DFT results

* fluorite-type cobalt disilicide, biaxially strained by +1.5% in the (001) plane: DFT-PBEsol density of states within about 0.2 eV of the Fermi level 0.350 states/eV per atom, mean Fermi velocity 7.301 10⁵ m/s, energy relative to the unstrained cell 3.939 meV/atom, mean in-plane stress, positive in tension 3.415 GPa
* EuIn2Si2 (P4mm): DFT-PBEsol density 5.327 g/cm³, mean distance to the nearest neighbour 2.790 Å, lattice constant a 4.378 Å, lattice constant c 7.121 Å, mean distance from the Eu site to its 9 nearest neighbours 3.238 Å
* Al3AsSb2 (No. 44), biaxially strained by -1% in the (001) plane: PET-MAD-S 1.6 (machine-learned potential) energy relative to the unstrained cell 1.444 meV/atom, mean in-plane stress, positive in tension -0.859 GPa
* TaNbN2 (No. 187): LDA (VWN) density of states within about 0.4 eV of the Fermi level 0.100 states/eV per atom
* WMoN2 (No. 8): PET-OMAD-S (machine-learned potential) volume 9.9 Å³/atom
* alpha-beryllium chloride: PBE+D3 lowest optical phonon at the zone centre (negative if imaginary) 61.23 cm⁻¹, mean electronic relative permittivity 2.575
* GeSiO4 (Cmmm): WC theoretical band gap 2.87 eV
* SnGeSi (No. 44), biaxially strained by -1.6% in the (100) plane: DFT-r2SCAN longest distance from Sn to its first shell of neighbours 2.741 Å, strain normal to the (100) plane 0.872 %
* Sn2SeTe3 (P3m1): rev-vdW-DF2 formation energy -0.09 eV/atom
* CdRuAs2 (R3m): DFT-PBEsol volume 23.0 Å³/atom
* 1T-hafnium diselenide (No. 164), biaxially strained by -1.5% in the (0001) plane: PBE+D3(BJ) lowest optical phonon at the zone centre (negative if imaginary) 98.70 cm⁻¹
* wurtzite SiGe, uniaxially strained by +2% along [1-100]: GFN1-xTB (tight binding) volume 23.4 Å³/atom
* SnGeSeTe (No. 99), uniaxially strained by +1.5% along [100]: SevenNet-l3i5 (machine-learned potential) energy relative to the unstrained cell 0.378 meV/atom, uniaxial stress, positive in tension 0.266 GPa
* Na2Al2SiGe (P4mm): PET-OMat-S (machine-learned potential) volume 21.3 Å³/atom
* CdZnSn2O6 (No. 146), -2.4% biaxial (0001) strain at constant perpendicular cell length: DFT-PBE hole mass (harmonic mean over directions) 2.247 m_e, energy relative to the unstrained cell 18.81 meV/atom, mean in-plane stress, positive in tension -10.07 GPa
* neodymium oxybromide (NdOBr) (No. 67), uniaxially strained by -0.75% along [100]: MACE-MPA-0 (machine-learned potential) energy relative to the unstrained cell 0.380 meV/atom, uniaxial stress, positive in tension -0.772 GPa
* Mg3S2Se (I-4m2): DFT (LDA) volume 23.5 Å³/atom
* PtAu (No. 166): DFT-PBEsol formation energy 0.03 eV/atom
* WMoS2Te2 (No. 156), uniaxially strained by -0.8% along [1-100]: HSE06@PBE theoretical band gap 0.66 eV
* SnBi2Te4 (No. 119): DFT-r2SCAN (remark: doubtful: it includes the strain energy of another functional's geometry) formation energy -0.15 eV/atom [lab value: SnBi2Te4 (R-3m): formation enthalpy = -170.5 kJ/mol (298 K, EMF)]
* Ta3VO10 (No. 6): DFT-r2SCAN volume 13.4 Å³/atom
* InGe2SbS5, sheet, isotropic in-plane strain of +2.4%: DFT (LDA) electron effective mass 0.24 m_e
* NbO2, sheet, +0.8% uniaxial strain along a shortest lattice vector: DFT-PBEsol height between the outermost atoms 2.338 Å
* LiTaF3 (No. 194), uniaxially strained by -0.8% along [1-100]: DFT-PBEsol density of states within about 0.2 eV of the Fermi level 0.896 states/eV per atom, energy relative to the unstrained cell 0.012 meV/atom, uniaxial stress, positive in tension -0.034 GPa
* FeCo2Pd (No. 187): EAM (force field) elastic constant C44 47.54 GPa, Poisson's ratio (Hill average) 0.358, longitudinal speed of sound in a polycrystal 4.897 km/s, transverse speed of sound in a polycrystal 2.301 km/s, elastic Debye temperature 334.0 K
* La2ScAlO6 (No. 87), +3% biaxial (001) strain at constant perpendicular cell length: DFT-PBEsol energy relative to the unstrained cell 23.28 meV/atom, mean in-plane stress, positive in tension 10.02 GPa
* ScInN2 (No. 166), at a pressure of 4 GPa: DFT-PBE volume 12.1 Å³/atom
* wurtzite cadmium telluride: Stillinger-Weber (force field) bulk modulus 43 GPa [lab value: CdTe (zincblende, F-43m): bulk modulus = 42 GPa (powder, high-pressure XRD)]
* Ge2SiN4 (No. 160): PBE0 theoretical band gap 3.87 eV
* ScHfMo2Ga2 (No. 38), uniaxially strained by +3% along [010]: DFT-PBEsol longest distance from Mo to its first shell of neighbours 3.082 Å, mean transverse strain -0.849 %
* calcium trisulfide (CaS3) (No. 25): DFT-PBEsol mean Fermi velocity 13.48 10⁵ m/s
* HfNbO4 (No. 115), uniaxially strained by -4.5% along [100]: MACE-MPA-0 (machine-learned potential) energy relative to the unstrained cell 13.34 meV/atom, uniaxial stress, positive in tension -8.320 GPa